Calculated properties

Task: estimate the HSE result for ScGeSbTe4 in R3m (+3% biaxial strain in the (0001) plane, other dimensions held).
Answer: calculated lowest direct bandgap 0.531 eV

Q: What does HSE give for Zn2As2O7 in C2/m (on the lattice of Mn2As2O7)?
A: The calculated lowest direct bandgap is 4.154 eV.

Task: estimate the HSE result for CaBa4Te5 in I4/mmm.
Answer: calculated lowest direct bandgap 2.272 eV

Task: estimate the HISS result for Ag2HSeI in P2_1/m.
Answer: calculated lowest direct bandgap 2.002 eV

Task: estimate the DD-PBE0+SOC result for GaIn2Lu2N5 in R-3m.
Answer: calculated lowest direct bandgap 2.076 eV

Task: estimate the HSE result for InPS2Se2 in P1.
Answer: calculated lowest direct bandgap 3.151 eV

Q: What does r2SCAN+D3(BJ) give for rhombohedral WS2 (at 1.5 GPa)?
A: The calculated lowest direct bandgap is 2.015 eV.
When WS2 (3R, R3m) at ambient pressure is measured, the smallest direct gap is 2.06 eV (77 K, A exciton transition energy, exciton binding not added).

Q: What does HSE give for Zr2TaNb5Se12 in P1?
A: The calculated lowest direct bandgap is 1.123 eV.

Q: What does HSE give for SnGeSi2O8 in P2/m?
A: The calculated lowest direct bandgap is 4.577 eV.

Task: estimate the TPSSh result for ScRbO2 in P6_3/mmc (at 4.5 GPa).
Answer: calculated lowest direct bandgap 5.034 eV

Q: What does PBEsol0 give for chalcopyrite MgSiN2 in I-42d (+1.5% uniaxial strain along [110])?
A: The calculated lowest direct bandgap is 5.565 eV.
When MgSiN2 (Pna21) is measured, the smallest direct gap is 6.35 eV (film, optical transmittance).

Task: estimate the HISS+SOC result for In2Ga5AlAs8 in P3m1 (on the lattice of In2Ga5AlP8).
Answer: calculated lowest direct bandgap 1.200 eV

Q: What does RS-DDH give for Cd5OSe4 in I-4m2 (on the lattice of Cd5OS4)?
A: The calculated lowest direct bandgap is 1.394 eV.

Q: What does sX-LDA give for In4P3As in Pmm2?
A: The calculated lowest direct bandgap is 0.781 eV.

Q: What does TASK give for AlAgSe2 in P3m1 (+1.5% uniaxial strain along [1-100], other dimensions held)?
A: The calculated lowest direct bandgap is 2.424 eV.
Experimentally, unstrained AlAgSe2 (chalcopyrite, I-42d) has a band gap of 2.55 eV.

Q: What does PBE0 give for Ca3P2 in P-3m1?
A: The calculated lowest direct bandgap is 3.115 eV.

Q: What does HSE give for Al2SSe2 in Cc?
A: The calculated lowest direct bandgap is 3.569 eV.

Q: What does HSE give for CdBr2 in P3m1?
A: The calculated lowest direct bandgap is 3.837 eV.
Experimentally, CdBr2 (R-3m) has a band gap of 4.47 eV.

Task: estimate the BEEF-vdW result for ZnHgCdSnS4 in Pm.
Answer: calculated lowest direct bandgap 1.607 eV

Q: What does HSE12s give for AlB4N4P in R3m?
A: The calculated lowest direct bandgap is 2.464 eV.

Task: estimate the ωB97X result for TaLaBa2O6 in C2/m (at 2.5 GPa).
Answer: calculated lowest direct bandgap 10.39 eV

Task: estimate the r²SCAN result for ZnCu2Cl4 in P-42m.
Answer: calculated lowest direct bandgap 1.698 eV

Q: What does DD-RSH-CAM give for Ba2SrO3 in Cmcm (at 3 GPa)?
A: The calculated lowest direct bandgap is 5.360 eV.

Task: estimate the GGA-PBEsol result for Be2PN3 in Cmc2_1 (-0.75% uniaxial strain along [001]).
Answer: calculated lowest direct bandgap 4.895 eV

Q: What does HSE give for PbCd3Se2S2 in C2 (+4.5% shear strain between [001] and [010])?
A: The calculated lowest direct bandgap is 2.684 eV.

Q: What does M06-SX give for GaZn2PN4 in I-4 (+3% biaxial strain in the (001) plane, other dimensions held)?
A: The calculated lowest direct bandgap is 4.308 eV.

Task: estimate the mBJ result for ZnMgTe2 in I-42d (+1% biaxial strain in the (110) plane).
Answer: calculated lowest direct bandgap 2.778 eV

Task: estimate the HSE result for zinc-blende GaSb (+2% biaxial strain in the (001) plane, other dimensions held).
Answer: calculated lowest direct bandgap 0.400 eV, strain energy per atom 7.855 meV per atom and direction-averaged in-plane stress σip (positive for tension) 2.377 GPa
In experiments on unstrained GaSb (sphalerite, F-43m), the band gap is 0.72 eV (at Γ).

Q: What does GGA-PBEsol give for Zn2TiPbO6 in R3?
A: The calculated lowest direct bandgap is 1.605 eV.

Task: estimate the MN15-L result for PtSn2SSe5 in P3m1 (at 4 GPa).
Answer: calculated lowest direct bandgap 1.381 eV

Task: estimate the HSE result for RbPSSe2 in Immm.
Answer: calculated lowest direct bandgap 2.268 eV

Q: What does GGA-PBEsol give for ScSi2NbO8 in I-4?
A: The calculated lowest direct bandgap is 2.932 eV.